CrCsH6MgRb in P3m1, ferromagnetic order
functional: LDA
remark: doubtful: the gap is so narrow that the bands may be crossed or inverted
calculated bandgap energy: 0.08 eV

rhombohedral lanthanum aluminum oxide in R-3c
functional: MACE-MPA-0+D3(BJ) (machine-learned potential)
average volume per atom: 10.9 A^3/atom
lab value: volume = 11.05 Å³/atom (diffraction)

Sr2ZnO3 in P-3m1
functional: SevenNet-l3i5 (machine-learned potential)
remark: doubtful: the cell is unstable against strain in DFT
single-crystal elastic constant C11: 87.26 GPa
single-crystal elastic constant C12: 115.8 GPa
single-crystal elastic constant C13: 55.93 GPa
single-crystal elastic constant C33: 168.6 GPa
single-crystal elastic constant C44: 32.91 GPa

Al2LaO6Sc in P-3m1, uniaxial strain ε = +1.5% along [11-20]
functional: optB88-vdW
average volume per atom: 12.3 A^3/atom

C20Cl14N4 in P-1, pressure: 3 GPa
functional: r2SCAN+D3(BJ)-ATM
average volume per atom: 14.7 A^3/atom

VOBr3 in Aem2
functional: MS1
remark: doubtful
harmonic mean of the directional hole effective masses: 1.996 mₑ

C8H4Cl2O2 in C2/c
functional: rVV10
average volume per atom: 11.9 A^3/atom

Ti4W5 in P-3m1
functional: r2SCAN
incompressibility: 198 GPa

Au3Ni5Sn4Zr4 in P-43m
functional: r2SCAN
calculated bandgap energy: 0.00 eV

Ba6O8Sn in Fm-3m, +3% equibiaxial strain in (001), other strain components zero
functional: PBEsol
average in-plane stress (tensile positive): 4.672 GPa

CrNiW in Imma, +2% equibiaxial strain in (010), other strain components zero
functional: optPBE-vdW
density of electronic states g(E) within roughly 0.2 eV on either side of the Fermi level: 1.243 states/eV per atom
energy relative to the unstrained structure: 17.75 meV atom⁻¹
average in-plane stress (tensile positive): 10.68 GPa

MoTa in C2/m
functional: WC
density of electronic states g(E) within roughly 0.2 eV on either side of the Fermi level: 0.624 states/eV per atom

LaRbSe2 in R-3m, at the lattice parameters of RbLaS2
functional: PBEsol+D3
single-crystal elastic constant C13: 40.38 GPa
single-crystal elastic constant C33: 75.62 GPa
single-crystal elastic constant C44: 33.73 GPa
Poisson's ratio (Voigt–Reuss–Hill average): 0.299
longitudinal sound velocity vl (polycrystalline): 4.002 km s⁻¹
S-wave velocity of the polycrystalline material: 2.142 km s⁻¹

Hf2TaSe4Te2 in C2/m, +0.75% shear strain between [010] and [001]
functional: MS0
density of electronic states g(E) within roughly 0.2 eV on either side of the Fermi level: 0.363 states/eV per atom

GeS4Sc5Se in C2/m, under biaxial strain of +1.2% in the (010) plane
functional: PBEsol
average volume per atom: 19.9 A^3/atom

BaFeLaMg2 in P4/mmm, +2% equibiaxial strain in (001), other strain components zero
functional: TM
calculated bandgap energy: 0.00 eV

LiO4ScZn2 in I-42m
functional: RPA@r2SCAN
remark: doubtful: it includes the strain energy of another functional's geometry
heat of formation: -2.38 eV per atom

Al2O7W2 in C2/m, pressure: 5 GPa
functional: LDA+SOC
density of electronic states g(E) within roughly 0.4 eV on either side of the Fermi level: 0.242 states/eV per atom

H4K2Ni in I4/mmm, [001]–[100] shear strain: +1.5%
functional: HSE06
calculated bandgap energy: 3.15 eV

ordered Sr2.5Ca0.5Li2 in P4/mmm
functional: PET-OMat-S (machine-learned potential)
remark: without LO-TO splitting
highest phonon wavenumber at q = 0 (without LO–TO splitting): 222 cm^-1

Br4CsInK2 in I4/mmm, pressure: 1 GPa
functional: r2SCAN
average volume per atom: 37.7 A^3/atom

AsLaPRu2 in I4mm
functional: PET-OMat-S (machine-learned potential)
incompressibility: 101 GPa

Cu4CoSn2S7 in C2
functional: mBEEF
remark: not the ground state; doubtful: it includes the strain energy of another functional's geometry
heat of formation: -0.39 eV per atom

krypton in P63/mmc, pressure: 0.5 GPa
functional: MS2
electron effective mass m*: 0.49 mₑ
lab value: Kr (solid, Fm-3m) at ambient pressure: electron mass = 0.5 m_e (from Wannier series of methyl iodide impurity, impurity absorption spectra)

BaHLuTe2 in P4/mmm
functional: PBEsol
calculated bandgap energy: 0.72 eV

Au4Ag2Cd3 in C2/m, -2.4% biaxial strain in the (010) plane
functional: HSE12s
calculated bandgap energy: 0.00 eV

C2Mo2V in R-3m
functional: HSE06
heat of formation: -0.27 eV per atom

ScIn3C3 in P63/mmc
functional: r2SCAN
Voigt–Reuss–Hill shear modulus: 74.46 GPa
E_VRH: 186.3 GPa
single-crystal elastic constant C11: 258.1 GPa
single-crystal elastic constant C12: 114.7 GPa
single-crystal elastic constant C13: 57.85 GPa

Ti3CoS6 in R-3
functional: PBEsol+SOC
density of electronic states g(E) within roughly 0.2 eV on either side of the Fermi level: 0.478 states/eV per atom

Mn7Ru in Im-3m
functional: PBEsol
incompressibility: 184 GPa

Nb3MoRu2 in P4/mmm, -0.75% uniaxial strain along [001]
functional: MS0
power reflection coefficient at 589 nm: 63.28 %
n(589 nm): 4.389
k at 589 nm: 4.332
n(193 nm): 0.987
k at 193 nm: 3.170

ordered Fe5Sn0.5Ge0.5 in C2/m
functional: SevenNet-l3i5 (machine-learned potential)
average volume per atom: 12.5 A^3/atom